When the (100) surface plane of Cu₂NiSn (#40) (8.6 Å thick film) is calculated with DFT-PBE, the mean nearest-neighbour distance is 2.589 Å, the distance between the top and bottom atomic planes of the slab is 6.970 Å and the minimum distance between any two atoms is 2.532 Å.
When Ni₂TlS₂ (#139) is calculated with DFT-r2SCAN, the volume per atom is 18 Å^3/atom. In the lab, Ni2TlS2 (I4/mmm) shows a volume of 18.36 Å³/atom (diffraction).
We ran PET-MAD-S 1.6 (machine-learned potential) on the (001) surface plane of low cristobalite (SiO₂) (7.1 Å thick film) and found that its surface energy σ is 2.2 J/m^2. Experiment gives SiO2 (phase not stated) a mean surface energy of 0.2577 J/m² (powder, filler surface in air, sum of dispersion and polar components, gravimetric wetting measurement).
We ran DFT-PBEsol on the (101) surface plane of RhPb₂ (#140) (6.6 Å thick film) and found that its N(E) within ~0.2 eV of EF is 0.553 states/eV per atom.
When Cl on the S site (site 1 of 4) in Mo₃ReS₈ (#25) (x_Cl = 12.5%) is calculated with PBE+D3(BJ), the cell parameter a is 3.134 Å, the cell length b is 12.20 Å, the c lattice constant is 5.420 Å, the average distance from the impurity site to the 3 nearest atoms is 2.534 Å and the change in cell volume per atom is 0.836 %.
We ran DFT-PBE on the (111) surface plane of bcc In (8.8 Å thick film) and found that its mean nearest-neighbour distance is 3.237 Å, its distance between the top and bottom atomic planes of the slab is 7.323 Å and its minimum distance between any two atoms is 3.205 Å.
When Mg₃STe₂ (#156) is calculated with PBE0, the calculated largest energy gap near the Fermi level is 3.210 eV and the calculated energy gap between occupied and unoccupied states is 3.210 eV.
When Sc₈InGaAl₂N₁₂ (#2) is calculated with DFT-r2SCAN (remark: doubtful), the CBM effective mass is 0.42 m₀.
We ran rSCAN on ordered Sn₀.₅Ge₀.₅Se (#26) (remark: doubtful: it includes the strain energy of another functional's geometry) and found that its ΔHf is -0.3 eV atom⁻¹.
We ran DFT (LDA) on L10 NiFe and found that its N(E) within ~0.2 eV of EF is 0.727 states/eV per atom, its average electron speed at the Fermi level is 3.930 10⁵ m/s, its spin polarisation near the Fermi level is -14.14 % and its largest local spin magnetic moment μ_spin is 2.396 μ_B. When NiFe (alloy, Fm-3m) is measured, the ordered moment is 2.6 μB (for Fe, neutron diffuse scattering).
We ran DFT-PBEsol on Ga on the Si site (next to 1 Mo, 3 Nb, 9 Si and 1 Ti) in TiNb₂MoSi₈ (#21) (on 1 of 16 sublattice sites) and found that its N(E) within ~0.4 eV of EF is 0.379 states/eV per atom.
We ran DFT (LDA) on YSc2AlO6 (R3) and found that its ΔHf is -3.7 eV atom⁻¹.